GGA-PBE run on PtCu3Sn4 (No. 10) finished: density of states within about 0.4 eV of the Fermi energy = 0.368 states/eV per atom
r²SCAN run on HfZrN2 (P4/mmm) finished: density of states within about 0.4 eV of the Fermi energy = 0.305 states/eV per atom, Voigt–Reuss–Hill shear modulus = 165.9 GPa, isotropic Young's modulus in the Voigt–Reuss–Hill (VRH) scheme = 414.9 GPa, ΔH_mix relative to ZrN (Fm-3m) and HfN (Fm-3m) = 4.533 meV per atom, νH = 0.250, polycrystalline longitudinal elastic wave velocity vl = 6.888 km s⁻¹
revPBE run on HfMoN2 (No. 187), neutral oxygen interstitial, periodic cell with 36 atoms finished: density of states within about 0.4 eV of the Fermi energy = 0.453 states/eV per atom
WC run on δ-HfN, sulfur substitutional on nitrogen, substituted fraction x = 1/16 finished: density of states within about 0.4 eV of the Fermi energy = 0.299 states/eV per atom
GGA-PBEsol run on Ti4GaAlC2 (P-6m2), neutral N interstitial, 32-atom cell finished: density of states within about 0.4 eV of the Fermi energy = 0.433 states/eV per atom
BLYP run on ordered WGe0.75Si1.25 (No. 38) finished: density of states within about 0.4 eV of the Fermi energy = 0.181 states/eV per atom
GFN1-xTB (tight binding) run on NbWS4 (No. 187), neutral interstitial tungsten, periodic cell with 24 atoms finished: density of states within about 0.4 eV of the Fermi energy = 0.423 states/eV per atom
DFT-LDA run on SnGe (P63mc) finished: density of states within about 0.4 eV of the Fermi energy = 0.070 states/eV per atom
GGA-PBEsol run on VWN2 (No. 187), cobalt substitutional on vanadium (site 1 of 2), 11.1% Co-doped finished: density of states within about 0.4 eV of the Fermi energy = 0.445 states/eV per atom, spin polarization ratio near the Fermi energy = -7.15 %, net spin magnetization integrated over the cell = 2.168 μB, largest local spin magnetic moment μ_spin = 1.476 μB
LAK run on CSi7 (No. 115) finished: density of states within about 0.4 eV of the Fermi energy = 0.023 states/eV per atom
r²SCAN run on Si4Ge3C (No. 215) finished: density of states within about 0.4 eV of the Fermi energy = 0.051 states/eV per atom
DFT-LDA run on C15 TiCo2 (Fd-3m), Zr substituting for Ti, 25% Zr finished: density of states within about 0.4 eV of the Fermi energy = 1.389 states/eV per atom
GGA-PBE run on Ir2PtPd2Ni3Si4 (No. 6) finished: density of states within about 0.4 eV of the Fermi energy = 0.347 states/eV per atom, ΔH_mix relative to Pt3Pd2Ni3Si4 (Pm) and Ir3Pd2Ni3Si4 (Pm) = -9.975 meV per atom
revPBE run on Mn2RuPtP2 (No. 31) finished: density of states within about 0.4 eV of the Fermi energy = 0.389 states/eV per atom, spin polarization ratio near the Fermi energy = -22.28 %, largest local spin magnetic moment μ_spin = 3.107 μB
r²SCAN+rVV10 run on WCrSi4 (No. 12) finished: density of states within about 0.4 eV of the Fermi energy = 0.119 states/eV per atom
GGA-PBE run on BaAg4Sb2 (No. 166), neutral silver vacancy (7-fold site), periodic cell with 28 atoms finished: density of states within about 0.4 eV of the Fermi energy = 0.188 states/eV per atom
GGA-PBE run on Ag5CuSn2 (Pm), Au substituting for Ag (site 3 of 5), 20% Au finished: density of states within about 0.4 eV of the Fermi energy = 0.259 states/eV per atom
PBE+D3(BJ) run on ordered HfSe0.75Te1.25 (No. 156), neutral interstitial selenium, periodic cell with 36 atoms finished: density of states within about 0.4 eV of the Fermi energy = 0.240 states/eV per atom
GGA-PBE run on La2Pt3AuSi4 (No. 5), germanium substitutional on silicon (site 1 of 2), substituted fraction x = 1/12 finished: density of states within about 0.4 eV of the Fermi energy = 0.413 states/eV per atom
GGA-PBEsol run on Pt2Si (No. 139) finished: density of states within about 0.4 eV of the Fermi energy = 0.278 states/eV per atom
GGA-PBE run on ZrHf2TaNbN5 (Imm2) finished: density of states within about 0.4 eV of the Fermi energy = 0.382 states/eV per atom
GGA-PBEsol run on Ta4CN (P-3m1) finished: density of states within about 0.4 eV of the Fermi energy = 0.353 states/eV per atom
optB88-vdW run on Ti2W3CN4 (P3m1), neutral W-on-Ti antisite (site 1 of 2), 40-atom cell finished: density of states within about 0.4 eV of the Fermi energy = 0.319 states/eV per atom
AM05 run on ThCu2Si2 (No. 139), neutral interstitial copper, periodic cell with 25 atoms finished: density of states within about 0.4 eV of the Fermi energy = 0.328 states/eV per atom
r²SCAN run on TaW2Mo2N5 (No. 187), carbon substitutional on nitrogen (next to 6 W), 20% C-doped finished: density of states within about 0.4 eV of the Fermi energy = 0.419 states/eV per atom
GGA-PBEsol run on α-Zr, (11-20) surface, film thickness 6.4 Å (remark: doubtful: the cells may differ in a second way, such as a distortion that only some of them made, so their differences needn't come from the stated change) finished: density of states within about 0.4 eV of the Fermi energy = 1.349 states/eV per atom
GGA-PBEsol run on AuCuSb (No. 25) finished: density of states within about 0.4 eV of the Fermi energy = 0.338 states/eV per atom
r²SCAN run on Fe2As (No. 129) finished: density of states within about 0.4 eV of the Fermi energy = 0.581 states/eV per atom, spin polarization ratio near the Fermi energy = -35.97 %, largest local spin magnetic moment μ_spin = 2.930 μB [experiment: ordered moment = 1.28 μB (for Fe, neutron diffraction)]
r²SCAN run on ordered V3Sn0.5Si0.5 (No. 200) (remark: doubtful) finished: density of states within about 0.4 eV of the Fermi energy = 1.057 states/eV per atom
GGA-PBEsol run on ThCr2Si2 (I4/mmm) finished: density of states within about 0.4 eV of the Fermi energy = 0.818 states/eV per atom, largest local spin magnetic moment μ_spin = 1.988 μB [experiment: ordered moment = 1.2 μB (for Cr, give or take 0.15, at 1.5 K, by neutron diffraction, on a powder)]
GGA-PBEsol run on V4C3N (No. 221), neutral carbon vacancy, periodic cell with 32 atoms finished: density of states within about 0.4 eV of the Fermi energy = 0.611 states/eV per atom
vdW-DF-C09 run on HfTi5N6 (C2/m) finished: density of states within about 0.4 eV of the Fermi energy = 0.397 states/eV per atom